Calculated properties

We ran PBE+D3(BJ) on rhombohedral MgBr2 (R-3m) and found that its bulk modulus B0 is 20 GPa. When orthorhombic BaTiO3 (+2.4% biaxial strain in the (001) plane) is calculated with rigid-ion Morse (force field) (remark: doubtful), the E_strained − E_unstrained is 15.11 meV/atom and the mean in-plane stress σ∥ (positive = tensile) is 7.598 GPa. When Ta3TiSi8 (C222) (+2.4% uniaxial strain along [010], other dimensions held) is calculated with LAK, the average DOS within approximately ±0.4 eV of the Fermi level is 0.282 states/eV per atom, the E_strained − E_unstrained is 9.521 meV/atom and the σ (uniaxial, tension positive) is 8.521 GPa. When orthorhombic ScPb2TaO6 (Amm2) is calculated with DFT-r2SCAN, the theoretical density is 8.805 g/cm^3, the mean distance to the closest neighbouring atom is 2.044 Å, the lattice parameter a is 8.122 Å, the cell parameter along the b axis is 5.808 Å, the lattice parameter c is 5.888 Å and the average Ta-site bond length (4 nearest neighbors) is 1.926 Å. When MnSn2 (I4/mcm) (-2.25% biaxial strain in the (100) plane, other dimensions held) is calculated with LAK, the magnetic moment is 0.83 Bohr magnetons per atom. We ran DFT-PBEsol on orthorhombic In2Al2PBi3 (Pmm2) and found that its average volume per atom is 31.3 Å3/atom. We ran GW (G0W0@PBE) on rutile (TiO2) and found that its calculated lowest direct bandgap is 3.179 eV. When TiO2 (P42/mnm) is measured, the smallest direct gap is 3.2 eV (rutile). We ran DFT-PBEsol on rhombohedral Fe5Co4Ni (R-3m) (+2.25% biaxial strain in the (0001) plane, other dimensions held) and found that its magnetic moment is 2.14 Bohr magnetons per atom. As measured, unstrained Fe5Co4Ni (alloy, Im-3m) has a saturation moment per atom of 2.126 μB (300 K, VSM saturation at room temperature). We ran HSE06@PBE on ellisite (Tl3AsS3) (at 2 GPa) and found that its calculated lowest direct bandgap is 1.290 eV. When monoclinic InGaNAs (Pm) (-0.5% uniaxial strain along [010]) is calculated with DFT-PBEsol, the average volume per atom is 18.5 Å3/atom. We ran DFT-r2SCAN on monoclinic HfZr4VN6 (Pm) (remark: doubtful: it includes the strain energy of another functional's geometry) and found that its formation energy is -1.82 eV/atom. We ran rSCAN on orthorhombic YZrNO2 (Pmma) and found that its mh* (harmonic average over directions) is 0.518 m_0.